{"formula": "La2S3 (lanthanum sulfide)", "sg": "Pnma, orthorhombic", "xc": "AM05", "longitudinal sound velocity [km s⁻¹]": 4.88, "transverse sound velocity [km s⁻¹]": 2.65, "Debye characteristic temperature [K]": 303, "measured": "Debye temperature = 317 K (α)"}
{"formula": "Ti5Si3", "sg": "P63/mcm", "xc": "BEEF-vdW, with its ensemble's spread", "formation enthalpy [eV/atom]": -0.76, "measured": "formation enthalpy = -624 kJ/mol (mass spectrometry)"}
{"formula": "cubic cadmium fluoride", "xc": "B3LYP", "stiffness matrix element C33 [GPa]": 176, "stiffness matrix element C44 [GPa]": 18.7, "stiffness matrix element C66 [GPa]": 18.7, "measured": "C44 = 21.8 GPa (cubic)"}
{"formula": "ZnAs (zinc monoarsenide)", "sg": "Pbca, orthorhombic", "xc": "SCAN", "atomic volume [Å^3/atom]": 19.2, "measured": "volume = 19.49 Å³/atom (300 K, diffraction)"}